Crystal, Symmetry, System, Method, Remark, Result, lab value
m-GaTe, -, -, B3LYP, it relaxed far from the starting structure, unit-cell parameter a 24.414 Å; b 4.187 Å; c-axis length 13.448 Å; beta 123.71 deg, "a = 17.404, b = 4.077, c = 10.456 Å (on the paper's own axes)"
NbN (niobium nitride), Fm-3m, -, PBE+D3, -, B0 328 GPa, "bulk modulus = 292 GPa (single crystal, from measured single-crystal elastic constants)"
Ba2ZnV2O8 (barium zinc vanadium oxide), P21/c, -, rVV10, -, unit-cell parameter a 7.933 Å; b 16.276 Å; c-axis length 6.226 Å; beta 90.41 deg, -
413 MAX phase AlTi4N3, -, with r2SCAN cell and atomic positions, RPA, -, B0 206 GPa, bulk modulus = 185 GPa (sound velocities)
Ni2MnGa, Fm-3m, -, vdW-DF3-opt2, -, unit-cell parameter a 5.758 Å, a = 5.83 Å (L2_1 Heusler)
monoclinic WO2, P21/c, -, r²SCAN+D3, -, net magnetic moment μ 0.00 μB per atom, -
cubic Laves phase LaAl2, Fd-3m, -, r²SCAN+rVV10, -, isotropic shear modulus 49.2 GPa; isotropic Young's modulus 120 GPa; Poisson coefficient ν in the isotropic approximation 0.220; elastic stiffness coefficient c11 150 GPa; elastic stiffness coefficient c12 32.3 GPa; elastic stiffness coefficient c13 32.3 GPa, C11 = 144 GPa
TaCl4 (tantalum chloride), C2/m, -, rVV10, -, unit-cell parameter a 11.725 Å; b 6.846 Å; c-axis length 8.166 Å; beta 131.87 deg, "a = 11.898, b = 6.775, c = 8.145 Å (diffraction cell quoted from ICSD 402406, on the paper's own axes)"
Zn3As2 (zinc arsenide), P42/nmc, -, HSE06 hybrid DFT, -, ΔHf -0.24 eV/atom, formation enthalpy = -0.282 eV/atom
BaCoF4 (barium cobalt fluoride), Cmc21, -, PBE+D3, -, unit-cell parameter a 4.216 Å; b 14.695 Å; c-axis length 5.871 Å, a = 4.21 Å (on the paper's own axes)
zincblende CdTe, F-43m, -, "PET-MAD, Reuss's bound at 300 K, on a structure that the potential relaxed and DFT didn't", -, B0 36 GPa, bulk modulus = 44.5 GPa (zincblende)
CrCl2, Pnnm, -, r²SCAN0, in its own antiferromagnetic order, net magnetic moment μ 0.00 μB per atom, -
C, Fd-3m, with r2SCAN cell and atomic positions, r²SCAN with independent particles and r²SCAN's gap, -, electronic part of the relative permittivity (εel) 5.70, electronic permittivity = 5.5 (diamond)
Nd3Ga3Ge2O10S3, P-62c, -, PBE+D3, -, ΔHf -2.17 eV/atom, -
A-type Pr2O3, -, -, BLYP, -, ΔHf -3.39 eV/atom, "formation enthalpy = -1810 kJ/mol, or -3.751 eV/atom (powder, 298 K, solution calorimetry)"
CrF3, R-3c, -, rVV10, -, theoretical minimum direct energy gap 1.92 eV, -